DFT results

compound	symmetry	system	method	volume [Å³/atom]	observed
Cu₄AgPt₃	No. 25	-1% [010] uniaxial strain	EAM (force field)	13.2	-
MgZrIrIn	F-43m	-	optB86b-vdW	17.9	-
Pd₄Ni₂Ge₃	No. 38	-1% isotropic strain within the (001) plane	MACE-MPA-0 (machine-learned potential)	14.4	-
C9H7N5	P-1	at 3 GPa	rVV10	8.7	C9H7N5 (P-1) at ambient pressure: volume = 10.68 Å³/atom (293 K, diffraction)
CdK₂GeO₄	No. 82	-	HSE06	17.1	-
Sb₄S₃Se₂Te	No. 156	-	r²SCAN+D3(BJ)	26.8	-
IrLiRbF₆	No. 149	-	r2SCAN	16.5	-
Hf3Zr3AgSb2	P-62m	-	PET-OMat-S (machine-learned potential)	22.1	-